[GGA-PBEsol] SrIr2B2 (Fddd), biaxially strained by +4.5% in the (001) plane: average volume per atom = 15.8 Å^3/atom [experiment: unstrained SrIr2B2 (Fddd): volume 15.19 Å³/atom (diffraction)]
[MACE-MPA-0+D3(BJ) (machine-learned potential)] HgIn4As4S (R3m): average volume per atom = 28.4 Å^3/atom